DFT results

Fe5B2Si (I4/mcm), at 12 GPa | DFT (r2SCAN) | net magnetic moment μ: 1.3 μ_B/atom; vs measured: Fe5B2Si (tetragonal Cr5B3 type, I4/mcm) at ambient pressure: saturation moment per atom = 1.133 μB (ceramic, 5 K, SQUID magnetometry)
chalcopyrite CdSiAs2 (I-42d), -1.5% biaxial strain in the (100) plane | PET-OMat-S (machine-learned potential) | E_strain: 2.947 meV/atom | average in-plane stress (tensile positive): -1.311 GPa